First-principles data

When monoclinic Cs2CdSiSe4 (space group #15) is calculated with r²SCAN+rVV10, the B0 is 24 GPa.

We ran r2SCAN on Sc2TiC3 (space group P-3m1) and found that its B0 is 189 GPa.

When monoclinic Sc17Ti18N36 (space group #12) is calculated with r2SCAN, the B0 is 247 GPa.

We ran r²SCAN+U on orthorhombic CaVO3 (space group #62) and found that its B0 is 92 GPa.

We ran r2SCAN on orthorhombic Ti2Ta2O9 (space group #63) and found that its B0 is 138 GPa.

When monoclinic Hf3TiNbN5 (space group #8) is calculated with PBEsol, the B0 is 287 GPa.

We ran r²SCAN+U on orthorhombic RaNiO(O2) (space group #36) and found that its B0 is 68 GPa.

When TiSn (space group P63/mmc) is calculated with r2SCAN, the B0 is 87 GPa.

We ran r2SCAN on tetragonal tantalum monoboride (TaB) (space group #141) and found that its B0 is 301 GPa. Experimentally, TaB (Cmcm) has a bulk modulus of 302 GPa (compression measurement).

When rhombohedral Mg2ScNbO6 (space group #146) is calculated with r2SCAN, the B0 is 168 GPa.

When tetragonal AcC2 (space group #139) is calculated with r2SCAN, the B0 is 89 GPa.

We ran r2SCAN on rhombohedral TiC4 (space group #166) and found that its B0 is 313 GPa.